DFT results

HSE run on chalcopyrite CuGaSe2, (110) face, 5.9 Å film finished: electron affinity (EA) = 4.56 eV [lab value: CuGaSe2 (I-42d): electron affinity 4 eV]
r2SCAN+D3(BJ) run on TiSn2S3Se3 in R3, 2D sheet, 1 layer (remark: doubtful) finished: electron affinity (EA) = 6.00 eV
r²SCAN run on sillimanite (Al2SiO5) in Pnma (remark: doubtful: it includes the strain energy of another functional's geometry) finished: ΔHf = -3.25 eV atom⁻¹ [lab value: formation enthalpy -2587.8 kJ/mol (sillimanite, 298 K, adjusted within uncertainties for consistency among polymorphs, calorimetry and phase equilibria)]
r2SCAN+D4 run on CdI2-type MgBr2 in P-3m1, Te substitutional on Br (Te_Br), under -0.5% of biaxial strain in the (0001) plane, 1 in 18 (remark: doubtful: it includes the strain energy of another functional's geometry) finished: energy of substitution = 3.48 eV
PET-MAD-S 1.6 (machine-learned potential) run on BaSrAl2As2 in Pm, neutral vacant Sr site (Va_Sr), 24-atom cell, from the pure elements finished: E_f = 2.69 eV
HSE06@PBE run on GaTe in R3m, 2D sheet, 1 layer finished: calculated band gap Eg = 2.12 eV [lab value: GaTe (C2/m): band gap 1.67 eV (nanostructure, 4 layers, room-temperature photoluminescence peak)]
r2SCAN+rVV10 run on Zn4S3Se in P3m1, neutral vacant S site (Va_S) (site 1 of 3), 32-atom cell, from the pure elements finished: E_f = 4.40 eV
GGA-PBEsol run on InGa2Al3As2P4 in Cm finished: harmonic average of the effective mass of holes over crystal directions = 0.271 m0, GH = 41.42 GPa, Young's modulus E in the Hill approximation = 105.4 GPa, largest normal-mode wavenumber at the simulation cell's Brillouin-zone center = 419.6 1/cm, formation energy referenced to the Cm phases of InGa2Al3As6 and InGa2Al3P6 = 2.103 meV/atom
MACE-MPA-0 (machine-learned potential) run on MnP-type NiSi, (100) face, 10.2 Å film finished: surface energy γ = 2.04 J m⁻²
rVV10 run on WCrO6 in Pm (remark: doubtful) finished: average volume per atom = 12.3 Å^3/atom
GGA-PBE run on rock-salt YBi in Fm-3m, (001) surface, 6.3 Å film finished: work function = 3.97 eV
GGA-PBE run on MoN, (11-20) film, about 9 Å thick, with W for the outermost Mo finished: work function = 4.63 eV